InBiSb2Te6 (Imm2)
functional: WC
cell volume per atom: 31.8 Å³ per atom

K2Rb3CsAs2 (P3m1), at p = 2 GPa
functional: PET-OMAD-S (machine-learned potential)
cell volume per atom: 35.6 Å³ per atom

Ga3Sc2La (P4/mmm), under biaxial strain of +1.6% in the (001) plane
functional: vdW-DF-cx
cell volume per atom: 21.1 Å³ per atom

Ga4N3As (P3m1)
functional: PBEsol
cell volume per atom: 13.7 Å³ per atom

Co2IrNb (P4/mmm), under biaxial strain of -1.6% in the (110) plane
functional: N12
cell volume per atom: 12.5 Å³ per atom

AlInZn3S6 (R3)
functional: r2SCAN
cell volume per atom: 21.5 Å³ per atom

vanadium aluminum carbide MAX phase (P63/mmc), +1.5% [1-100] uniaxial strain
functional: HSE06
cell volume per atom: 11.7 Å³ per atom

BaTiP2 (C2/m)
functional: PBEsol
cell volume per atom: 21.7 Å³ per atom

NbSi2 (Cmcm)
functional: PBEsol
cell volume per atom: 14.8 Å³ per atom
measured: NbSi2 (P6222): volume 14.60 Å³/atom (diffraction)

ordered Hg0.75Zn0.25S (I-42m)
functional: LDA
cell volume per atom: 23.1 Å³ per atom

Co2Pt2IrAl (P4mm)
functional: HSE06
cell volume per atom: 13.9 Å³ per atom

Sn4Ge7Si (P3m1), under biaxial strain of -1% in the (0001) plane
functional: MACE-MPA-0 (machine-learned potential)
cell volume per atom: 26.5 Å³ per atom